Task: estimate the GGA-PBEsol result for the (010) surface of Ti2Nb2CN3 [C2/m] (6.1 Å film).
Answer: vacuum work function 3.58 eV

Task: estimate the rMGGAC result for orthorhombic dimolybdenum carbide.
Answer: density of electronic states g(E) within roughly 0.4 eV on either side of the Fermi level 0.550 states/eV per atom

Q: What does HSE give for a neutral zirconium vacancy defect (v_Zr) (site 5 of 5) in Al₃ScZr₁₂ [No. 123] (supercell size: 32 atoms, reference: pure elements) (remark: doubtful: it includes the strain energy of another functional's geometry)?
A: The defect formation enthalpy ΔH_f is 2.45 eV.

Task: estimate the r²SCAN result for a neutral Ag-on-Au antisite in Au3Ag7Sn [P3m1] (33-atom cell).
Answer: average outward displacement of the defect's nearest neighbors 0.004 angstrom and maximum host-atom displacement 0.029 angstrom

Task: estimate the WC result for GaAl2BN4 [I-4].
Answer: hole effective mass (harmonic mean over directions) 0.618 m0

Task: estimate the LDA result for Te substituting for Se in SbSeCl [P63mc] (1 in 18) (remark: doubtful: it includes the strain energy of another functional's geometry).
Answer: substitution energy 0.26 eV

Task: estimate the HSE06+D3 result for an isolated sheet of Cl₂GeY₂ [No. 166] (2-layer).
Answer: computed lowest direct bandgap 1.103 eV

Task: estimate the HSE result for In substituting for Sc in zircon-type ScVO4 [I41/amd] (1 in 8).
Answer: cell length a 6.779 angstrom, c lattice constant 6.122 angstrom, mean dopant–neighbour distance over the 8 closest atoms 2.299 angstrom and per-atom volume change ΔV/V_0 0.520 %

Task: estimate the HSE result for a neutral Li interstitial in Cu2MnSiSe4 [I-42m] (32-atom cell, from the pure elements) (remark: doubtful: it includes the strain energy of another functional's geometry).
Answer: defect formation enthalpy ΔH_f 0.36 eV

Q: What does r2SCAN+rVV10 give for Ca₄Mg [No. 87]?
A: The density of electronic states g(E) within roughly 0.2 eV on either side of the Fermi level is 1.076 states/eV per atom.

Task: estimate the HISS result for Cs₂F₆IrK(110) [No. 225] (9.6 Å thick).
Answer: computed lowest direct bandgap 4.395 eV

Q: What does LDA give for Hf₂Pt₂Sc [No. 127]?
A: The density of electronic states g(E) within roughly 0.4 eV on either side of the Fermi level is 0.952 states/eV per atom.

Task: estimate the SG4 result for the (100) surface of CdHg2Zn2Se5 [Imm2] (6.2 Å film).
Answer: computed energy band gap 0.92 eV

Task: estimate the BEEF-vdW result for a neutral aluminum vacancy defect (v_Al) (site 2 of 5) in Al₅Co₂PtRu₂ [No. 99] (simulation box of 40 atoms) (remark: doubtful).
Answer: net spin magnetic moment per cell 0.001 Bohr magnetons

Q: What does r2SCAN+SOC give for Au5Ga2SnPb [Cm] (remark: doubtful: it includes the strain energy of another functional's geometry)?
A: The enthalpy of formation is -0.13 eV atom⁻¹.

Task: estimate the r2SCAN+D3(BJ)-ATM result for a neutral sulfur vacancy defect (v_S) (site 4 of 5) in Mo₃S₅Se₃Ti [No. 8] (simulation box of 24 atoms).
Answer: density of electronic states g(E) within roughly 0.4 eV on either side of the Fermi level 0.331 states/eV per atom

Experimentally, undoped Li2O (Fm-3m) has a band gap of 8.0 eV.
Q: What does r2SCAN+rVV10 give for a nickel-on-lithium substitution (Ni_Li) in antifluorite lithia (substituted fraction x = 1/32) (remark: doubtful: the run may have ended in a false, metastable or unconverged electronic or spin state)?
A: The computed widest DOS gap near the Fermi level E_F is 2.277 eV and the computed gap between the highest occupied and lowest unoccupied levels is 0.000 eV.

Q: What does r²SCAN give for FeAl₃ (iron trialuminide) [No. 136]?
A: The median optical transition energy is 2.937 eV.

Q: What does HSE give for the (010) surface of Pb3SeTe2 [C2/c] (20.2 Å film)?
A: The electron affinity is 3.94 eV.

Q: What does LDA give for the (010) surface plane of Sb₂Se₃ (antimony triselenide) [No. 11] (8.0 Å thick) (remark: doubtful: it includes the strain energy of another functional's geometry)?
A: The surface formation energy is 0.37 J/m².

Task: estimate the optB88-vdW result for a neutral thallium antisite on the zirconium site (Tl_Zr) in PbS₄Tl₂Zr [No. 15] (supercell size: 32 atoms, reference: pure elements) (remark: doubtful: it includes the strain energy of another functional's geometry).
Answer: defect formation enthalpy ΔH_f 5.58 eV

Q: What does HSE give for the (110) surface plane of TaN (tantalum mononitride) [No. 109] (17.4 Å thick)?
A: The average nearest-neighbor distance is 2.168 angstrom, the vertical distance between the film's topmost and bottommost nuclei is 16.29 angstrom and the min. internuclear distance is 2.084 angstrom.

Q: What does r²SCAN give for an iodine-on-sulfur substitution (I_S) (next to 4 Cd) in ordered Cd₀.₇₅Hg₀.₂₅S [No. 115] (substituted fraction x = 1/16)?
A: The computed widest DOS gap near the Fermi level E_F is 0.964 eV and the computed gap between the highest occupied and lowest unoccupied levels is 0.000 eV.

Task: estimate the HISS result for AsFr₃(0001) [No. 194] (17.0 Å thick) (remark: doubtful: it includes the strain energy of another functional's geometry).
Answer: surface formation energy 0.14 J/m²

Task: estimate the r²SCAN result for SiY₃(010) [No. 62] (9.0 Å thick).
Answer: surface formation energy 1.16 J/m²

Task: estimate the HSE result for a phosphorus-on-sulfur substitution (P_S) in a sheet of MoSSe (substituted fraction x = 1/12).
Answer: computed widest DOS gap near the Fermi level E_F 1.040 eV, computed gap between the highest occupied and lowest unoccupied levels 0.817 eV, net spin magnetic moment per cell 1 Bohr magnetons and max. atomic spin moment m_s 0.213 Bohr magnetons

Q: What does r²SCAN give for the (010) surface of Ni2B [Pnma] (9.6 Å film)?
A: The vacuum work function is 4.86 eV.

Task: estimate the r2SCAN+D3(BJ) result for a sheet of Sb6STe8 [Cm] (2 layers).
Answer: computed lowest direct bandgap 0.632 eV

Q: What does PBEsol+U give for the (10-10) surface of Sn2NiF6 [P-3] (20.3 Å film) (remark: doubtful: it includes the strain energy of another functional's geometry)?
A: The surface formation energy is 0.39 J/m².

Q: What does r2SCAN+SOC give for Cu₅Ru [No. 12] (remark: doubtful: it includes the strain energy of another functional's geometry)?
A: The enthalpy of formation is 0.13 eV atom⁻¹.

Q: What does MACE-MPA-0+D3(BJ) (machine-learned potential) give for an iodine-on-sulfur substitution (I_S) (site 2 of 2) in 3R-molybdenum disulphide [No. 160] (substituted fraction x = 1/32)?
A: The substitution energy is 1.51 eV.

Q: What does GGA-PBEsol give for YB [R-3m]?
A: The density of electronic states g(E) within roughly 0.4 eV on either side of the Fermi level is 0.719 states/eV per atom.